Computed values

InNbZr2 [P4/mmm] by r2SCAN+rVV10 → cell volume per atom 20.8 Å^3/atom
La2SiBr2 [C2/m] by r2SCAN+rVV10 → cell volume per atom 31.5 Å^3/atom
WNb2BaSe6 [P-62m] by HSE06 → cell volume per atom 25.5 Å^3/atom
KB2F7 [Cm] by r2SCAN+rVV10 → cell volume per atom 13.8 Å^3/atom
TlAg [Pm-3m] by r2SCAN → cell volume per atom 22.9 Å^3/atom
Ti3O4F4 [P-4m2] by r2SCAN → cell volume per atom 11.7 Å^3/atom
barium monoaluminate (BaAl2O4) [Cm] by PBEsol → cell volume per atom 15.7 Å^3/atom; vs experimental value: BaAl2O4 (P6322): volume = 14.88 Å³/atom (diffraction)
Sn3Zr6HfB8 [P-6m2] by PBEsol → cell volume per atom 13.9 Å^3/atom
HgICl [Cmcm] by r2SCAN+D4 → cell volume per atom 35.5 Å^3/atom
NbLi2OF5 [Cm] by r2SCAN → cell volume per atom 10.7 Å^3/atom
CuTlTe [Pnma] by r2SCAN → cell volume per atom 27.6 Å^3/atom
hessite (silver(I) telluride) by r2SCAN → cell volume per atom 23.1 Å^3/atom; vs experimental value: volume = 22.58 Å³/atom (295 K, diffraction)
Ba3SbBr3 [Pm-3m] by r2SCAN+rVV10 → cell volume per atom 43.8 Å^3/atom
Be3Pt2Ir3 [P4/mmm] by r2SCAN → cell volume per atom 11.9 Å^3/atom
Mn2MgF6 [R3] by PBE+U → cell volume per atom 14.3 Å^3/atom
CsGeF3 [R3m] by r2SCAN → cell volume per atom 21.3 Å^3/atom
Re3UC [Pm-3m] by r2SCAN → cell volume per atom 14.6 Å^3/atom
LiGe2S [P-3m1] by HSE06 → cell volume per atom 20.7 Å^3/atom
Tc3ReTh2 [P6_3/mmc] by r2SCAN → cell volume per atom 19.4 Å^3/atom
Mo2BeO7 [C2] by r2SCAN → cell volume per atom 14.6 Å^3/atom
NO2BF4 [R3m] by optB86b-vdW → cell volume per atom 12.7 Å^3/atom; vs experimental value: NO2BF4 (P21/c): volume = 12.36 Å³/atom (100 K, diffraction)
RhCs3ClF5 [Cm] by r2SCAN+rVV10 → cell volume per atom 23.0 Å^3/atom
BaLi2Ge [Pmmn] by r2SCAN+rVV10 → cell volume per atom 24.7 Å^3/atom
NiTi4H5 [Imm2] by PBEsol → cell volume per atom 8.7 Å^3/atom
BiLi5O5 [C2/m] by HSE06 → cell volume per atom 10.4 Å^3/atom; vs experimental value: BiLi5O5 (Cm): volume = 10.52 Å³/atom (diffraction)
SnCuSc [P6_3mc] by r2SCAN → cell volume per atom 19.1 Å^3/atom
Cu4KS3 [P4/mmm] by r2SCAN → cell volume per atom 17.3 Å^3/atom
half-Heusler ZrCoSb [F-43m] by r2SCAN → cell volume per atom 18.6 Å^3/atom
SnRh2Li [P6_3/mmc] by r2SCAN → cell volume per atom 15.9 Å^3/atom
Bi3PtNi2Sc3 [I-4m2] by r2SCAN+rVV10 → cell volume per atom 20.7 Å^3/atom
Pd2BrCl3 [P1] by r2SCAN+rVV10 → cell volume per atom 22.6 Å^3/atom
TaHfCN [P4/mmm] by r2SCAN → cell volume per atom 11.4 Å^3/atom